First-principles data

Crystal; Space group; Case; experimental value; Method; Remark; Result
Rb2LiBi; Cmcm, #63; -; -; r2SCAN+rVV10; -; computed band-gap energy 0.71 eV
LaTaSi; P4/nmm, #129; -; -; LAK; -; E_f -0.55 eV atom⁻¹
Cr5Pt; Cmmm, #65; -; -; PBEsol; doubtful; atomic volume 12.2 Å^3/atom
CaSiN2 (calcium silicon nitride); I-42d, #122; 15 GPa; -; PBEsol; -; "lowest optical-branch frequency at the BZ center (negative for an imaginary mode) 222.0 cm⁻¹; mean electronic dielectric constant ε∞ 5.169; static refractive index n(0) averaged over directions 2.274; birefringence Δn (ne − no) -0.084"
ordered Ga0.625In0.375P; P3m1, #156; -; -; GFN1-xTB (tight binding); without LO-TO splitting; highest Γ-point phonon frequency 380 cm⁻¹
Li2CdI4; P-42m, #111; +1.2% isotropic strain within the (001) plane; -; LDA; without LO-TO splitting; highest Γ-point phonon frequency 333 cm⁻¹
ordered ScAl0.75Ga0.25; Cm, #8; -; -; PBEsol; -; atomic volume 19.5 Å^3/atom
NaSrHgBi; F-43m, #216; -; -; vdW-DF2; without LO-TO splitting; highest Γ-point phonon frequency 107 cm⁻¹
Hf3As4; I-43d, #220; -; -; r2SCAN; -; E_f -0.91 eV atom⁻¹
Sn2VS3Se3; P3m1, #156; 1 GPa; -; r2SCAN+rVV10; -; magnetization M 0.11 μB/atom
Ba3Sc2ZrO9; P-3m1, #164; +1.5% isotropic strain within the (11-20) plane; -; PBEsol; without LO-TO splitting; highest Γ-point phonon frequency 691 cm⁻¹
Na2YBiO4; P2/m, #10; 7.5 GPa; -; GW (G0W0@LDA); -; computed band-gap energy 3.62 eV
ordered Mg0.75Zn0.25Se; R-3m, #166; -; -; GW (G0W0@r2SCAN); -; computed direct band gap 2.506 eV
ZrNbCGa; P-3m1; -; -; LDA; -; E_f -0.68 eV atom⁻¹
Al6P3As2Sb; Pmm2, #25; -; -; PET-MAD-S 1.6 (machine-learned potential); without LO-TO splitting; highest Γ-point phonon frequency 447 cm⁻¹
PtGeSi; P-62m, #189; -; -; HSE06; -; lowest optical-branch frequency at the BZ center (negative for an imaginary mode) -95.53 cm⁻¹
Zr6FeIn2; P-62m; -; -; HSE06; -; compression modulus 105 GPa
Gd2MnFe2; Immm, #71; 2.5 GPa; -; PBEsol; -; "a-axis length 3.709 angstrom; b lattice parameter 5.054 angstrom; c-axis length 8.862 angstrom; D_calc 9.619 g/cm³; mean NN distance 2.488 angstrom; d_min(Gd–first shell) 2.840 angstrom"
CaC4Se4; I41/amd; -; -; PBEsol; -; E_f 0.25 eV atom⁻¹
Li4NCl; R-3m, #166; -0.5% isotropic strain within the (0001) plane; -; GLLB-SC; doubtful; hole effective mass (harmonic mean over directions) 1.370 m_0
CaYSeS; R3m, #160; -; -; HSE06; without LO-TO splitting; highest Γ-point phonon frequency 277 cm⁻¹
Hg4Se3S; Amm2; -; -; r2SCAN; -; E_f -0.21 eV atom⁻¹
stannite Cu2HgGeS4; I-42m; -; volume 19.84 Å³/atom (diffraction); MACE-MPA-0+D3(BJ) (machine-learned potential); -; atomic volume 19.7 Å^3/atom
Hf2PtSe4Te2; P3m1, #156; -; -; r2SCAN+rVV10; -; "elastic constant C33 32.84 GPa; elastic constant C44 11.86 GPa; Poisson's ratio (Hill) 0.228"